At the WC level, orthorhombic ordered NiSn0.125Ge0.125Si0.75 (Amm2, #38) shows a ΔE_f of -0.38 eV/atom.

According to MACE-MPA-0 (machine-learned potential), Li2CO3 (C2/m) has a ΔE_f of -1.95 eV/atom. Experiment gives Li2CO3 (C2/c) a formation enthalpy of -1215.9 kJ/mol (298 K).

At the DFT (r2SCAN) level, the (001) facet of diamond cubic Si (6.8 Å film, hydrogen-capped) shows a nucleus-to-nucleus film thickness excluding hydrogen atoms of 5.384 Å and a shortest distance between non-H atoms of 2.340 Å.

At the DFT-PBE level, the (110) facet of rock-salt CdS (Fm-3m, #225) (13.4 Å film) shows a work function φ of 5.02 eV. Measurements on CdS (wurtzite, P63mc) find a work function of 4.4 eV (n-type).

According to PBE+D3, a 2D slab of rhombohedral ordered GaTe0.5Se0.5 (R3m, #160) (1 layer) (remark: doubtful) has an E_vac − E_VBM of 5.41 eV.

At the DFT (r2SCAN) level, the (101) surface of ZnGa2S4 (I-42m) (18.6 Å film) (remark: doubtful) shows a shortest nearest-neighbor distance of 2.139 Å.

According to DFT (r2SCAN), the (100) surface of YAl4N5 (C2/m) (8.7 Å film) (remark: doubtful: the gap is so narrow that the bands may be crossed or inverted) has a calculated E_g (direct) of 0.474 eV.

According to DFT (r2SCAN), neutral Sb on the S site (next to 3 Mo and 1 Sb) in rhombohedral Mo6SbS8 (R-3, #148) (30-atom cell) has a N(E) within ~0.4 eV of E_F of 0.430 states/eV per atom.

At the DFT-PBEsol level, rhombohedral InCu3O2 (indium copper oxide) (R-3m, #166) shows a ΔE_f of -0.43 eV/atom.

According to DFT-PBE, the (110) facet of cubic HfSiO4 (F-43m, #216) (8.7 Å film) has an E_vac − E_VBM of 5.87 eV.

According to PW91, a substitutional N impurity at the O site in rokühnite (H4FeO2Cl2) (25% N) has a total magnetic moment per cell of 9 μ_B and a largest local spin magnetic moment μ_spin of 3.687 μ_B.

According to DFT (r2SCAN), a neutral C vacancy in CaCN2 (R-3m) (52-atom cell) has a total magnetic moment per cell of 2 μ_B and a largest local spin magnetic moment μ_spin of 0.355 μ_B.

At the DFT-PBE level, rhombohedral Li3Ga2 intermetallic (R-3m, #166) shows a N(E) within ~0.4 eV of E_F of 0.178 states/eV per atom.

According to DFT-PBEsol, CoNiB2 (Amm2) has a K_0 of 303 GPa.

According to AM05, a neutral Si interstitial in orthorhombic PtSi (Pnma) (32-atom cell, Si-rich) (remark: doubtful: it includes the strain energy of another functional's geometry) has a formation energy E_f of 4.33 eV.

At the DFT-PBE level, orthorhombic VWO5 (vanadium tungsten oxide) (Pmma, #51) shows a N(E) within ~0.4 eV of E_F of 0.331 states/eV per atom.

At the DFT-PBE level, MoP (P-6m2) shows a volume per atom of 14.5 Å3/atom. As measured, it has a volume of 14.35 Å³/atom (diffraction).

According to PBE+D3(BJ), a substitutional As impurity at the Se site in tetradymite-type Bi2Se2Te (25% As) (remark: doubtful) has a cell length c of 28.76 Å.

At the PBE0@PBE level, F substituting for O (site 1 of 2) in Cs3TaO8 (I-42m) (1 in 16) shows a calculated HOMO-LUMO gap of 3.381 eV, a total magnetic moment per cell of 1 μ_B and a largest local spin magnetic moment μ_spin of 0.297 μ_B.

According to LAK, the neutral B interstitial in C49 TiSi2 (Cmcm, #63) (30-atom cell) has a N(E) within ~0.4 eV of E_F of 0.281 states/eV per atom.

At the DFT-PBEsol level, a neutral S vacancy (next to 1 Mo and 2 W) in WMo3S6Se2 (Pmm2) (24-atom cell) shows a calculated largest spacing between adjacent energy levels near the Fermi level of 0.215 eV and a calculated HOMO-LUMO gap of 0.215 eV.

According to HSE03, TaVSn2S6TeSe (P3m1) has a net magnetic moment μ of 0.13 μB per atom.

According to DFT-PBEsol, the (100) surface of PdNiGe2 (Pmn21) (3.5 Å film) has a work function φ of 4.87 eV.

At the DFT-PBE level, a substitutional O impurity at the N site (site 2 of 2) in β-Si3N4 (P6_3/m, #176) (1 in 16) (remark: doubtful: it includes the strain energy of another functional's geometry) shows a ΔE_sub of 1.04 eV.

At the WC level, monoclinic BaS2 (barium sulfide) (C2/c, #15) shows an electron effective mass m* of 0.35 m_0.

According to DFT (r2SCAN), monoclinic ordered Ta0.25Nb0.75N (C2, #5) (remark: doubtful) has an electron effective mass m* of 0.56 m_0.

According to DFT-PBEsol, a neutral missing Cd atom in a sheet of Cd2SbPS6 (30-atom cell, from the pure elements) (remark: doubtful) has a formation energy E_f of 3.28 eV.

According to DFT-PBEsol, a neutral missing O atom (site 5 of 7) in triclinic GaScGeSiO7 (P1, #1) (33-atom cell, from the pure elements) has a formation energy E_f of 3.73 eV.

At the DFT-PBEsol level, Pb substituting for Al in GaAlO3 (R3c) (1 in 8) shows a length of lattice vector a of 4.975 Å, a cell length c of 13.39 Å, a mean dopant-site bond length (CN = 6) of 2.243 Å and a relative change in volume per atom of 4.978 %.

At the DFT-PBE level, monoclinic ordered GeS0.5Te0.5 (Cm, #8) shows a length of lattice vector a of 7.469 Å, a cell length b of 4.030 Å and a cell length c of 6.892 Å.

According to DFT-PBE, the (100) surface of NiPb3P4 (I-42m) (8.9 Å film) has a surface energy γ of 0.26 J/m².

According to SevenNet-l3i5 (machine-learned potential), monoclinic Mn3FeCo4P4 (manganese iron cobalt phosphide) (Pm, #6) has a G_H of 64.13 GPa, an E_Hill of 167.3 GPa, a maximum phonon frequency at Γ (simulation cell) of 426.2 cm⁻¹, a ΔE_mix vs. Pnma MnCoP and Pnma FeCoP of 5.905 meV atom⁻¹, an isotropic Poisson ratio (VRH) of 0.304 and a polycrystalline longitudinal elastic wave velocity v_l of 5.638 km/s.